Formula	Space group	System	Functional	Remark	Highest zone-center phonon frequency [cm-1]	experiment
antiperovskite Sc3InN	Pm-3m	-	PBEsol	without LO-TO splitting	490	-
ordered Ge₀.₂₅Si₀.₇₅	R3m	(0001)-plane biaxial strain: -3%	Tersoff (force field)	without LO-TO splitting	553	Ge0.25Si0.75 (diamond-type random alloy, Fd-3m): highest zone-centre phonon 502 cm⁻¹ (film, 300 K, Raman scattering)